With PET-OMAD-S (machine-learned potential), we obtain for AuZnIn (F-43m) a ΔE_f of -0.16 eV atom⁻¹.
With HSE06+BSE, we obtain for SrClBr (R-3m) (with the lattice vectors of BaClBr) a refractive index n at 589 nm with electron-hole interaction of 1.866.
With PBEsol+SOC, we obtain for Ni2CuAgC8N8 (Amm2) (remark: doubtful: it includes the strain energy of another functional's geometry) a ΔH_mix relative to NiCuC4N4 (Cmcm) and NiAgC4N4 (Cmcm) of 21.32 meV atom⁻¹.
Calculations on Ge3S2Se (Cmcm) with PET-OMAD-S (machine-learned potential) yield a lowest zone-center optical phonon frequency (negative if imaginary) of -100.7 cm-1.
Calculations on PbSi4C (Imm2) (uniaxial strain ∥ [010]: -2.4%) with DFT-PBEsol yield a V/N of 18.8 Å³ per atom.
Calculations on KLiGa2S4 (I-4) with DFT-PBEsol yield a bulk modulus B of 33 GPa.
Calculations on CuZrP2 (P4/nmm) with MACE-MPA-0 (machine-learned potential) yield a V/N of 15.0 Å³ per atom.
Calculations on Sr2PdPtAg2Ge4 (C222) with DFT (r2SCAN) yield a Pt–neighbour distance averaged over the 4 closest atoms of 2.563 Å.
With SCAN+rVV10, we obtain for In2PdNi (P4/mmm) (+4.5% shear deformation between [001] and [100]) a DOS within ~0.2 eV of E_F of 0.373 states/eV per atom, an average Fermi velocity of 8.337 10⁵ m/s, an E(ε) − E(0) of 7.313 meV atom⁻¹ and a shear stress τ of 3.119 GPa.
Calculations on rock-salt MgSe (Fm-3m) with PET-OMAD-S (machine-learned potential) yield a V/N of 20.2 Å³ per atom.
With HSE12s, we obtain for CdGaF6 (R-3) a DOS within ~0.2 eV of E_F of 0.935 states/eV per atom.
With DFT (r2SCAN), we obtain for MnF2Cl2 (P2/c) (at 4.5 GPa) a computed band gap of 0.99 eV.
With LDA (VWN), we obtain for CaZnGa4O8 (F-43m) an electron effective mass of 0.25 mₑ.
Calculations on MgBe2ZnSe3S (Cm) with r²SCAN+D3(BJ)-ATM yield a static dielectric constant ε_0 of 8.1.
Calculations on Nb3Zn2In (P4/mmm) with DFT-PBEsol yield a V/N of 16.6 Å³ per atom.
With PET-OMat-S (machine-learned potential), we obtain for ordered Cs0.5Na0.5GeH3 (Pm) a ΔE_f of -0.11 eV atom⁻¹.
With rVV10, we obtain for TeSePtS6 (Cm) (remark: doubtful: the cell and its end members may not have kept one structure) a ΔH_mix relative to Te2PtS6 (C2/m) and Se2PtS6 (C2/m) of 6.547 meV atom⁻¹.
With DFT (r2SCAN), we obtain for KYS2 (R-3m) (+2% (11-20) biaxial strain, out-of-plane dimension fixed) a computed E_g^dir of 3.443 eV.
With HISS, we obtain for ordered Mg0.5Cd0.5SnSb2 (I-4) a computed band gap of 0.96 eV.
Calculations on AlSiP (R3m) (+0.75% (11-20) biaxial strain) with DFT (LDA) yield a V/N of 20.4 Å³ per atom.
With HSE06+D3(BJ), we obtain for C4O6 (P2_1/c) a computed band gap of 5.05 eV.
With r²SCAN+rVV10, we obtain for NiGa2O4 (P-3m1) a computed band gap of 0.00 eV. When NiGa2O4 (alloy, Fd-3m) is measured, the band gap is 3.8 eV (film, spectroscopic ellipsometry).
Calculations on TiCrRu5Ir (Amm2) (P = 16 GPa) with hybrid DFT (HSE06) yield a DOS within ~0.2 eV of E_F of 0.656 states/eV per atom.
With MS-B86bl, we obtain for cubic ReO3 (Pm-3m) (+1.5% uniaxial strain along [111]) a computed band gap of 0.00 eV. As measured, unstrained ReO3 (Pm-3m) has a band gap of 0 eV (metallic, no gap).